Calculations on PbZnGd [P6<sub>3</sub>/mmc] with SevenNet-l3i5 (machine-learned potential) (remark: doubtful: it relaxed to a cell whose proportions differ from the given one's by over 8%) yield a C44 of 20.09 GPa, a VRH Poisson's ratio of 0.383, a polycrystalline longitudinal sound velocity of 2.705 km s⁻¹, a shear sound speed (polycrystalline) of 1.178 km s⁻¹ and a Debye characteristic temperature from elastic data of 135.3 K.
In experiments on CuO (C2/c), the Poisson's ratio is 0.31 (polycrystal, measured elastic data extrapolated to full density) and the Debye temperature is 390 K (calorimetric, low-temperature heat capacity). Calculations on NaCl-type cupric oxide with DFT-PBE yield a C44 of 49.15 GPa, a VRH Poisson's ratio of 0.409, a polycrystalline longitudinal sound velocity of 5.701 km s⁻¹, a shear sound speed (polycrystalline) of 2.233 km s⁻¹ and a Debye characteristic temperature from elastic data of 355.0 K.
In the lab, Te (P3121) shows a C44 of 31 GPa, a Poisson's ratio of 0.33 (hexagonal), a longitudinal speed of sound of 2610 m/s (hexagonal, 293 K), a transverse speed of sound of 1.41 km/s (polycrystal, 98% dense, ultrasonic pulse-echo) and a Debye temperature of 153 K (low-temperature value). Calculations on Te (tellurium) [P3<sub>1</sub>21] with DFT-PBEsol (remark: doubtful) yield a C44 of 49.81 GPa, a VRH Poisson's ratio of 0.232, a polycrystalline longitudinal sound velocity of 3.302 km s⁻¹, a shear sound speed (polycrystalline) of 1.950 km s⁻¹ and a Debye characteristic temperature from elastic data of 203.2 K.
Calculations on Al<sub>2</sub>CS [R-3m] with PET-MAD-S 1.6 (machine-learned potential) yield a C44 of 81.17 GPa, a VRH Poisson's ratio of 0.175, a polycrystalline longitudinal sound velocity of 9.353 km s⁻¹, a shear sound speed (polycrystalline) of 5.872 km s⁻¹ and a Debye characteristic temperature from elastic data of 842.3 K.
Experimentally, NiO (Fm-3m) has a C44 of 105 GPa, a Poisson's ratio of 0.28 (single crystal, 298 K), a longitudinal speed of sound of 6.58 km/s (298 K), a transverse speed of sound of 3.68 km/s (293 K) and a Debye temperature of 579 K (298 K, from elastic constants, sound velocities). With DFT-PBEsol, we obtain for NiO [Fm-3m] (remark: doubtful) a C44 of 38.69 GPa, a VRH Poisson's ratio of 0.399, a polycrystalline longitudinal sound velocity of 6.486 km s⁻¹, a shear sound speed (polycrystalline) of 2.658 km s⁻¹ and a Debye characteristic temperature from elastic data of 437.3 K.
Experiment gives W (Im-3m) a C44 of 151.4 GPa (cubic, single crystal, 293 K), a Poisson's ratio of 0.28 (bcc), a longitudinal speed of sound of 5.2 km/s (298 K), a transverse speed of sound of 2890 m/s (298 K, annealed) and a Debye temperature of 310 K (3-layer polytype, calorimetric, Debye curve fitted where Cm = half of 3R). Calculations on body-centered cubic tungsten with DFT-PBE yield a C44 of 147.4 GPa, a VRH Poisson's ratio of 0.286, a polycrystalline longitudinal sound velocity of 5.173 km s⁻¹, a shear sound speed (polycrystalline) of 2.831 km s⁻¹ and a Debye characteristic temperature from elastic data of 372.9 K.
Calculations on AlGa<sub>2</sub>BAs<sub>4</sub> [P3m1] with PET-OMAD-S (machine-learned potential) yield a C44 of 36.87 GPa.
Calculations on fcc titanium with DFT-PBE yield a C44 of 57.69 GPa.
When NbP (I41md) is measured, the C44 is 109 GPa (tetragonal non-centrosymmetric, single crystal, 77 K, ultrasound pulse-echo). Calculations on NbP (niobium phosphide) [I4<sub>1</sub>md] with DFT-PBEsol yield a C44 of 100.4 GPa, a VRH Poisson's ratio of 0.273, a polycrystalline longitudinal sound velocity of 7.240 km s⁻¹, a shear sound speed (polycrystalline) of 4.044 km s⁻¹ and a Debye characteristic temperature from elastic data of 537.1 K.
Calculations on AlInO<sub>3</sub> [R32] with SevenNet-l3i5 (machine-learned potential) yield a C44 of 77.98 GPa, a VRH Poisson's ratio of 0.307, a polycrystalline longitudinal sound velocity of 7.215 km s⁻¹, a shear sound speed (polycrystalline) of 3.808 km s⁻¹ and a Debye characteristic temperature from elastic data of 571.6 K.
Calculations on HgSr [Pm-3m] with DFT-PBE yield a C44 of 17.32 GPa, a VRH Poisson's ratio of 0.269, a polycrystalline longitudinal sound velocity of 2.547 km s⁻¹, a shear sound speed (polycrystalline) of 1.433 km s⁻¹ and a Debye characteristic temperature from elastic data of 148.8 K.
With PET-MAD-S 1.6 (machine-learned potential), we obtain for MoTi<sub>2</sub>ZrN<sub>4</sub> [R3m] a C44 of 178.8 GPa, a VRH Poisson's ratio of 0.293, a polycrystalline longitudinal sound velocity of 7.666 km s⁻¹, a shear sound speed (polycrystalline) of 4.148 km s⁻¹ and a Debye characteristic temperature from elastic data of 633.9 K.
Calculations on B1 scandium antimonide with DFT-PBE yield a C44 of 23.50 GPa, a VRH Poisson's ratio of 0.272, a polycrystalline longitudinal sound velocity of 4.576 km s⁻¹, a shear sound speed (polycrystalline) of 2.561 km s⁻¹ and a Debye characteristic temperature from elastic data of 288.1 K.
As measured, Al (Fm-3m) has a C44 of 28.5 GPa (fcc). With DFT-PBE, we obtain for α-aluminum a C44 of 34.32 GPa.
When CuAlTe2 (I-42d) is measured, the Debye temperature is 303 K (chalcopyrite). Calculations on chalcopyrite copper aluminum ditelluride with PET-OMAD-S (machine-learned potential) yield a C44 of 29.76 GPa, a VRH Poisson's ratio of 0.332, a polycrystalline longitudinal sound velocity of 3.988 km s⁻¹, a shear sound speed (polycrystalline) of 2.000 km s⁻¹ and a Debye characteristic temperature from elastic data of 222.7 K.
With MACE-MPA-0+D3(BJ) (machine-learned potential), we obtain for BiSb3Zr4O14 [R-3m] a C44 of 75.12 GPa, a VRH Poisson's ratio of 0.311, a polycrystalline longitudinal sound velocity of 6.458 km s⁻¹, a shear sound speed (polycrystalline) of 3.382 km s⁻¹ and a Debye characteristic temperature from elastic data of 469.2 K.
With PET-OMat-S (machine-learned potential), we obtain for AlGa<sub>2</sub>As<sub>2</sub>Sb [P3m1] a C44 of 29.51 GPa, a VRH Poisson's ratio of 0.246, an empirically estimated Vickers hardness of 5.049 GPa, a polycrystalline longitudinal sound velocity of 4.595 km s⁻¹, a shear sound speed (polycrystalline) of 2.665 km s⁻¹ and a Debye characteristic temperature from elastic data of 298.2 K.
With Stillinger-Weber (force field), we obtain for ZnHg<sub>2</sub>Se<sub>3</sub> [I-4m2] a C44 of 22.85 GPa, a VRH Poisson's ratio of 0.335, a polycrystalline longitudinal sound velocity of 3.356 km s⁻¹, a shear sound speed (polycrystalline) of 1.673 km s⁻¹ and a Debye characteristic temperature from elastic data of 188.2 K.
Calculations on Al<sub>2</sub>Co [P-3m1] with EAM (force field) (remark: doubtful: it relaxed to a cell whose proportions differ from the given one's by over 8%) yield a C44 of 41.36 GPa, a VRH Poisson's ratio of 0.298, a polycrystalline longitudinal sound velocity of 5.957 km s⁻¹, a shear sound speed (polycrystalline) of 3.196 km s⁻¹ and a Debye characteristic temperature from elastic data of 434.6 K.
With PET-OMat-S (machine-learned potential), we obtain for AgPd<sub>6</sub>Fe [P4/mmm] a C44 of 77.02 GPa, a VRH Poisson's ratio of 0.346, a polycrystalline longitudinal sound velocity of 4.394 km s⁻¹, a shear sound speed (polycrystalline) of 2.131 km s⁻¹ and a Debye characteristic temperature from elastic data of 287.4 K.
Calculations on TiZrN2 [P4/mmm] with PET-OMat-S (machine-learned potential) yield a C44 of 109.5 GPa, a VRH Poisson's ratio of 0.275, a polycrystalline longitudinal sound velocity of 8.308 km s⁻¹, a shear sound speed (polycrystalline) of 4.626 km s⁻¹ and a Debye characteristic temperature from elastic data of 689.1 K.
With EAM (force field), we obtain for NiCo<sub>8</sub>Fe [P3m1] a C44 of 59.31 GPa.
With PET-OMat-S (machine-learned potential), we obtain for ordered HgS<sub>0.5</sub>Te<sub>0.5</sub> [P-4m2] a C44 of 17.01 GPa, a VRH Poisson's ratio of 0.355, a polycrystalline longitudinal sound velocity of 2.832 km s⁻¹, a shear sound speed (polycrystalline) of 1.341 km s⁻¹ and a Debye characteristic temperature from elastic data of 141.9 K.
With MACE-MPA-0 (machine-learned potential), we obtain for RbLiSO<sub>4</sub> (lithium rubidium sulfate) [P6<sub>3</sub>] a C44 of 21.29 GPa, a VRH Poisson's ratio of 0.277, a polycrystalline longitudinal sound velocity of 4.610 km s⁻¹, a shear sound speed (polycrystalline) of 2.559 km s⁻¹ and a Debye characteristic temperature from elastic data of 338.2 K.